First-principles data

We ran r2SCAN+rVV10 on neutral V_C in rhombohedral TlCrC2O6 (R-3, rhombohedral) (30-atom host supercell, chemical potentials taken from the elemental phases) and found that its defect formation enthalpy ΔH_f is 5.68 eV. When Mg_Al (site 1 of 3) in monoclinic GaAl5As4Sb2 (P2, monoclinic) (1 of 10 replaced) is calculated with DFT (PBEsol), the substitutional energy is 0.48 eV. We ran r2SCAN+D3(BJ) on a sheet of monoclinic NaOsOCl4 (C2/m, monoclinic) (2-layer stack) (remark: doubtful) and found that its N(E) within ~0.2 eV of E_F is 0.512 states/eV per atom, its spin polarization P close to the Fermi level is -45.54 % and its largest local spin magnetic moment μ_spin is 0.323 μ_B. When Tl_Rb (site 2 of 2) in rhombohedral ordered Cs0.2Rb0.8I (R-3m, rhombohedral) (1 of 12 replaced) is calculated with PBEsol+D3(BJ) (remark: doubtful: it includes the strain energy of another functional's geometry), the substitutional energy is 2.11 eV. When the (001) surface of PdAg2 (I4/mmm) (5.9 Å film) is calculated with DFT-LDA, the E_vac − E_F is 4.79 eV. We ran DFT (PBEsol) on the (010) face of monoclinic In3Se2S2 (C2/m, monoclinic) (7.7 Å thick film) and found that its ionization potential is 5.74 eV. When Pb_Cu in 2H-YCuO2 (1 of 8 replaced) is calculated with DD-r2SCANH (remark: doubtful: a hybrid seldom loses a moment, so this one has probably kept a false state from its start), the calculated max. energy gap near E_F is 1.837 eV, the calculated HOMO-LUMO energy gap ΔE_HL is 0.000 eV, the total magnetic moment per cell is 0.000 μ_B and the largest local spin magnetic moment μ_spin is 0.000 μ_B. In experiments on undoped YCuO2 (phase not stated), the optical gap is 3.5 eV. When tetragonal Sc2Bi2TeSe (P4mm, tetragonal) is calculated with HSE06 hybrid DFT (remark: doubtful: it includes the strain energy of another functional's geometry), the ΔH_mix relative to ScBiTe (P4/nmm) and ScBiSe (P4/nmm) is 22.42 meV atom⁻¹. We ran DFT (PBEsol) on tetragonal Au4GaSnSb2 (I4/mmm, tetragonal) and found that its bulk modulus K is 90 GPa. When neutral Vac_V in rhombohedral AgVF6 (R-3, rhombohedral) (simulation box of 32 atoms) is calculated with r2SCAN+D3(BJ)-ATM, the total magnetic moment per cell is 1 μ_B and the largest local spin magnetic moment μ_spin is 0.129 μ_B. When double perovskite Ca2FeOsO6 (P21/c) is calculated with r2SCAN meta-GGA, the lattice parameter a is 5.391 Å, the lattice parameter b is 5.531 Å, the c lattice constant is 9.382 Å, the density ρ is 6.122 g/cm^3, the ⟨d_NN⟩ is 2.042 Å and the interaxial angle β in the conventional cell is 125.0 °. As measured, it has a = 5.393, b = 5.508 Å (on the paper's own axes). We ran r2SCAN meta-GGA on a neutral In vacancy (next to 3 P and 1 Sb) in In2Ga4P3Sb3 (P3m1) (48-atom cell) (remark: doubtful: the moment doesn't fit the electron count, so bands are partly filled on this k-mesh) and found that its total magnetic moment per cell is 0.778 μ_B and its largest local spin magnetic moment μ_spin is 0.079 μ_B. When the (110) face of cubic ZrPdNiSn (F-43m, cubic) (6.8 Å thick film) is calculated with DFT-LDA (remark: doubtful: it includes the strain energy of another functional's geometry), the γ_surf is 1.67 J m⁻². We ran DFT (PBEsol) on the (110) face of cubic TiRuIrAl (F-43m, cubic) (8.5 Å thick film) and found that its γ_surf is 2.84 J m⁻². We ran DFT-LDA on the (110) face of tetragonal TaPd (P4/mmm, tetragonal) (9.8 Å thick film) and found that its N(E) within ~0.2 eV of E_F is 0.979 states/eV per atom. We ran PBEsol+DMFT on Mn_Al in Nb2AlC MAX phase (P63/mmc, hexagonal) (1 of 8 replaced) and found that its largest lasting magnetic moment of any d shell in the paramagnetic regime is 3.640 μ_B and its largest instantaneous d-electron local moment is 3.789 μ_B. We ran RS-DDH on S substituting for Te in Zn3Se2Te (P63mc) (25% S) and found that its calculated max. energy gap near E_F is 1.269 eV and its calculated HOMO-LUMO energy gap ΔE_HL is 1.269 eV. When In substituting for Al in MgAl2O4 (Cmcm) (1 in 12) is calculated with HSE06 hybrid DFT, the lattice parameter a is 2.803 Å, the lattice parameter b is 9.258 Å, the c lattice constant is 9.455 Å, the mean dopant–neighbour distance over the 6 closest atoms is 2.104 Å and the relative change in volume per atom is 3.241 %. We ran Stillinger-Weber (force field) on trigonal Cd3HgS2Te2 (P3m1, trigonal) and found that its bulk modulus K is 48 GPa. We ran HSE06 hybrid DFT on monoclinic Ga2S2Te (Cc, monoclinic) and found that its minimum atomic pair distance r_min is 2.216 Å. When β-FeSi2 is calculated with HSE06 hybrid DFT, the calculated max. energy gap near E_F is 1.665 eV and the calculated HOMO-LUMO energy gap ΔE_HL is 1.665 eV. In the lab, it shows a band gap of 0.85 eV (β, direct, approximate). We ran LAK on hexagonal Zr3SnTe8 (P63mc, hexagonal) and found that its N(E) within ~0.4 eV of E_F is 0.299 states/eV per atom. We ran r2SCAN meta-GGA on neutral Ba_i in trigonal BaIrAlO6 (P312, trigonal) (54-atom host supercell, chemical potentials taken from the elemental phases) (remark: doubtful) and found that its defect formation enthalpy ΔH_f is -5.28 eV. When the (11-20) surface of Ta2VO6 (P-31m) (5.2 Å film) is calculated with DFT (PBEsol), the γ_surf is 1.24 J m⁻².